Au3PS4 in Pmn21 was studied in PBEsol (remark: doubtful: it relaxed to a cell whose proportions differ from the given one's by over 8%), where its cell volume per atom equals 22.2 Å^3/atom. Within r2SCAN, Ga7As4Sb3 in R3m (at p = 8 GPa) is found to have a cell volume per atom of 22.9 Å^3/atom. Within r2SCAN+D4, LaAgO in P4/nmm is found to have a cell volume per atom of 21.1 Å^3/atom. When unstrained YNbO4 (C2/c) is measured, the volume is 12.22 Å³/atom (diffraction). tetragonal YNbO4 (biaxially strained by +0.8% in the (001) plane) was studied in PBEsol, where its cell volume per atom equals 12.3 Å^3/atom. Within r2SCAN, GeSn2C3 in P3m1 is found to have a cell volume per atom of 14.7 Å^3/atom. Within PBEsol, CaAlInO4 in P21/m is found to have a cell volume per atom of 12.1 Å^3/atom. SrAuO2 in C2/m was studied in LDA, where its cell volume per atom equals 14.9 Å^3/atom. ordered SnS0.25Se0.25Te0.5 in Pmm2 was studied in MS-B86bl, where its cell volume per atom equals 29.2 Å^3/atom. Within MACE-MPA-0 (machine-learned potential), Zr3V3C5N in P4/mmm is found to have a cell volume per atom of 11.1 Å^3/atom. Pb2Fe2OS2F2 in I4/mmm (biaxially strained by -1% in the (001) plane) was studied in PET-OMat-S (machine-learned potential), where its cell volume per atom equals 17.1 Å^3/atom. TaNi5 in P-62m (-1.5% uniaxial strain along [0001]) was studied in r2SCAN, where its cell volume per atom equals 11.4 Å^3/atom. GaAl2N3 in Cmc21 was studied in PBEsol, where its cell volume per atom equals 10.8 Å^3/atom. K2MgGeS4 in I-42m was studied in LDA, where its cell volume per atom equals 22.0 Å^3/atom. BaMoRuAs2 in I-4m2 was studied in r2SCAN, where its cell volume per atom equals 22.1 Å^3/atom. ordered Ga0.5Al0.25In0.25P in Cm was studied in PBEsol, where its cell volume per atom equals 21.6 Å^3/atom. Within r2SCAN, Ir3RhIn4 in Im-3m is found to have a cell volume per atom of 16.7 Å^3/atom.